Calculated properties

crystal & symmetry & system & measured & functional & remark & result \\
\hline
orthorhombic MgCdZr$_{2}$Ni$_{4}$In$_{2}$ & #38 & - & - & DFT (PBEsol) & doubtful: the cell and its end members may not have kept one structure & formation energy referenced to the Cmmm phases of MgZrNi$_{2}$In and CdZrNi$_{2}$In -1.105 meV/atom \\
(110)-oriented orthorhombic WSnTe$_{4}$ surface & #74 & 5.6 Å slab & - & DFT (PBEsol) & - & average DOS within approximately ±0.2 eV of the Fermi level 0.479 states/eV per atom \\
MgHf2N3I & P4/mmm & (110) surface, 9.0 Å film & - & DFT (PBE) & doubtful: the gap is so narrow that the bands may be crossed or inverted & calculated min. direct gap 0.087 eV \\
(111)-oriented cubic Ag$_{3}$Pt surface & #221 & 9.3 Å slab & - & DFT (PBE) & doubtful & average DOS within approximately ±0.2 eV of the Fermi level 0.375 states/eV per atom \\
cubic Al$_{3}$GaAs$_{4}$ & #215 & - & - & PW91 & - & Hill-averaged shear modulus G$_{H}$ 40.18 GPa; E$_{Hill}$ 100.4 GPa; formation energy referenced to the F-43m phases of GaAs and AlAs 2.069 meV/atom; isotropic Poisson ratio (VRH) 0.250; hardness (Vickers, empirical estimate) 6.067 GPa; longitudinal sound speed in the polycrystalline material 5.515 km/s \\
rock-salt CaSe & Fm-3m & (001) surface, 5.9 Å film & bulk CaSe (NaCl structure, Fm-3m): band gap 3.85 eV (2 K, indirect, X-Gamma) & HSE06@PBE & - & calculated band gap 3.66 eV \\
tetragonal SnPbSe$_{2}$ & #123 & - & - & B3LYP & doubtful: it includes the strain energy of another functional's geometry & formation energy referenced to the Fm-3m phases of PbSe and SnSe 2.456 meV/atom \\
(100)-oriented orthorhombic Cd$_{4}$ZnS$_{3}$Se$_{2}$ surface & #44 & 8.2 Å slab & - & optB86b-vdW & - & IP 6.02 eV \\
monoclinic manganese(II) metavanadate (MnV$_{2}$O$_{6}$) & #12 & - & band gap 1.31 eV (powder, diffuse reflectance) & DFT-LDA & - & calculated largest gap near E$_{F}$ 0.405 eV; calculated gap between the highest occupied and lowest unoccupied levels 0.405 eV \\
BiSb3Se3Te3 & Cm & sheet, 1 layer & - & r²SCAN+D4 & - & IP 5.18 eV \\
low cristobalite (silicon(IV) oxide) & - & neutral Si vacancy, in the oxygen-rich limit, using a cell of 24 atoms & - & PW91 & doubtful: it includes the strain energy of another functional's geometry & formation energy E$_{f}$ 6.86 eV \\
Sb$_{4}$Se$_{3}$Te$_{3}$ & - & Bi on the Te site (site 2 of 3) in a sheet, 8.33% Bi doping & - & DFT (PBE) & - & vertical distance between the top and bottom atoms 7.394 Å; average distance from the impurity site to the 3 nearest atoms 3.018 Å; change in the in-plane area per atom 0.114 % \\